## InVO4 (indium vanadate) in Cmcm, -0.8% uniaxial strain along [100]
GGA-PBEsol results
V/N: 13.6 Å3/atom
experiment: unstrained InVO4 (Cmcm): volume = 13.53 Å³/atom (diffraction)

## MgGa2S2Te2 in C2
BEEF-vdW results
enthalpy of formation: -0.72 eV atom⁻¹

## Cd2GaPN4 in Pmn21
HSE06 results
V/N: 12.3 Å3/atom

## SrIn5 in P6/mmm
HSE06 results
calculated energy gap: 0.00 eV

## In2AuAg in Fm-3m
HSE06 results
calculated energy gap: 0.00 eV

## Cu2CdSiSe4 in I-42m
r²SCAN results
V/N: 22.4 Å3/atom

## Si3Ge2Sn in P3m1, -2.4% uniaxial strain along [0001]
r²SCAN results
remark: doubtful: the gap is so narrow that the bands may be crossed or inverted
calculated minimum vertical band gap: 0.122 eV

## HfSn3O8 in P2
GGA-PBEsol results
enthalpy of formation: -2.17 eV atom⁻¹

## CoO (cobalt(II) oxide) in R3m
HISS results
remark: doubtful
calculated energy gap: 3.21 eV

## ZrTaTiSi6 in P2
PET-OMAD-S (machine-learned potential) results
B0: 145 GPa

## RuRh3Al4 in P4/mmm
GGA-PBEsol results
c33: 374.5 GPa
c44: 120.3 GPa
Poisson's ratio from the Hill-averaged bulk and shear moduli: 0.263
polycrystalline longitudinal sound velocity: 6.768 km/s
speed of sound (shear waves, polycrystal): 3.838 km/s
Debye temperature from elastic constants: 538.7 K

## rhombohedral lanthanum aluminate, +1.6% uniaxial strain along [0001], other dimensions held
AM05 results
calculated energy gap: 3.76 eV
experiment: unstrained LaAlO3 (perovskite, R-3c): band gap = 5.6 eV

## TiMoCN in I-4m2
HSE06 results
remark: doubtful: it includes the strain energy of another functional's geometry
enthalpy of formation: -0.71 eV atom⁻¹

## Cd3Hg3Se5Te in P3m1
optB88-vdW results
remark: doubtful: it includes the strain energy of another functional's geometry
enthalpy of formation: -0.32 eV atom⁻¹

## V2Rh3 in Immm, at 4 GPa
r²SCAN results
a-axis lattice constant: 2.713 Å
length of lattice vector b: 3.545 Å
cell parameter along the c axis: 13.86 Å
mass per unit volume: 10.23 g cm⁻³
average nearest-neighbour interatomic distance: 2.569 Å
minimum distance from V to its nearest neighbors: 2.545 Å

## Ni2Al in Cmc21
HISS results
calculated energy gap: 0.00 eV

## YRu2GeSi in I4mm, +1% biaxial strain in the (001) plane
rMS-RPBEl results
V/N: 17.3 Å3/atom

## ScZn3GaSe6 in R3m
HSE06 results
enthalpy of formation: -1.01 eV atom⁻¹

## Ca5S4Se in C2/m
B1WC results
calculated minimum vertical band gap: 3.716 eV

## CaZnOS in P3m1
MACE-MPA-0 (machine-learned potential) results
highest phonon frequency at q = 0 for the cell used in the calculation: 498.9 cm^-1

## Cs3RbLi2P2 in Pm
LDA results
enthalpy of formation: -0.43 eV atom⁻¹

## MgBe2ZnS4 in P-42m, +2% biaxial strain in the (001) plane
HSE06 results
a-axis lattice constant: 5.243 Å
cell parameter along the c axis: 5.220 Å
mass per unit volume: 2.731 g cm⁻³
average nearest-neighbour interatomic distance: 2.220 Å
minimum distance from Zn to its nearest neighbors: 2.349 Å
longest Zn bond length in the first coordination shell: 2.349 Å

## chalcopyrite Ga2SbAs
r²SCAN results
remark: without LO-TO splitting
top zone-centre optical mode: 254 cm^-1

## NiAl4 in I4/mmm
MS1 results
density of electronic states g(E) within roughly 0.2 eV on either side of the Fermi level: 0.323 states/eV per atom